Benchmark for TiCrIr2B2 (P-62m)

Lattice constant c. Calculations give 3.187 Å with DFT-PBE. Measurements give 3.182 Å (298 K).

Lattice constant a. Calculations give 8.583 Å with DFT-PBE. Experiment gives 8.55 Å (X-ray diffraction).